Q: What does rev-vdW-DF2 give for 1T-FeCl2?
A: The magnetic moment is 1.33 μB per atom.
When FeCl2 (R-3m) is measured, the saturation moment per atom is 1.467 μB (single crystal, in a saturating field, 4.2 K, saturation magnetisation above the metamagnetic transition).

Task: estimate the PBE result for ScInGa2O6 (R3).
Answer: lattice parameter a 5.253 angstrom, lattice constant c 14.22 angstrom, calculated density 5.794 g/cm3 and nearest-neighbor distance averaged over all atoms 2.001 angstrom